Computed values

Si2O3NH (R3m) / r2SCAN+rVV10 / E_f -2.23 eV per atom
Y2La3Si5 (Cmcm, no. 63) / r²SCAN / volume 24.4 Å^3/atom
Sc3VCr2CH (Fd-3m, no. 227) / r²SCAN / magnetic moment 0.56 μ_B/atom
Pd2NpSb (P63/mcm, no. 193) / r2SCAN+rVV10 (remark: the magnetic order is undecided) / largest atom-resolved magnetic moment 3.64 μ_B / magnetization 0.19 T / unsigned degree of spin polarisation at E_F 6 %
HgCuPCl (I41/amd, no. 141) / r2SCAN+rVV10 / density 5.11 g/cm³ / signed distance to the hull of all other phases (positive above) 161 meV atom⁻¹ / E_coh 2.71 eV per atom
Sr4RuO6 (R-3c) / r²SCAN / density 5.59 g/cm³ / signed distance to the hull of all other phases (positive above) -2 meV atom⁻¹ / E_coh 5.36 eV per atom
Sr2N2S (I41/amd, no. 141) / HSE06 / HSE06-calculated average altermagnetic (AM) splitting of opposite-spin bands 0.065 eV
Co2Fe3Y (P6/mmm, no. 191), (11-22) slab / r²SCAN / work function φ 3.78 eV
SrAg2S2 (I41/amd), light: 405, lifetime: 1, gap: HSE06, bands: semilocal / HSE06, with r2SCAN's spin-orbit correction / calculated band gap E_g in the photovoltaic cell 2.99 eV
CuCoInO4 (Amm2) / r2SCAN+U / density 6.21 g/cm³ / signed distance to the hull of all other phases (positive above) 75 meV atom⁻¹
SnCa2N2 (Cmce, no. 64) / r²SCAN / bulk modulus B_0 79 GPa
Sc2S3 (Fddd, no. 70) / r²SCAN / density 2.89 g/cm³ / signed distance to the hull of all other phases (positive above) -126 meV atom⁻¹ / E_coh 5.58 eV per atom; vs measured: density = 2.91 g/cm³ (orthorhombic, 298 K), cohesive energy = 5.71 eV per atom (heats of formation)
BeAlO(PO4) (Pnma) / r²SCAN / volume 9.4 Å^3/atom
Sc2CHF (P-3m1, no. 164) / r2SCAN+rVV10 / rigidity modulus 77 GPa / modulus of elasticity in tension 187 GPa
FeGa3O6 (R3m) / HSE06 / calculated minimum direct band gap 3.04 eV; vs measured: Ga1.5Fe0.5O3 (alloy, C2/m): smallest direct gap = 3.68 eV (film, doped, optical transmission)
FeMnYCaC4 (Pmm2, no. 25) / r²SCAN / density 4.70 g/cm³ / E_coh 5.77 eV per atom / total density of states (TDOS) at E_F 0.232 per eV per atom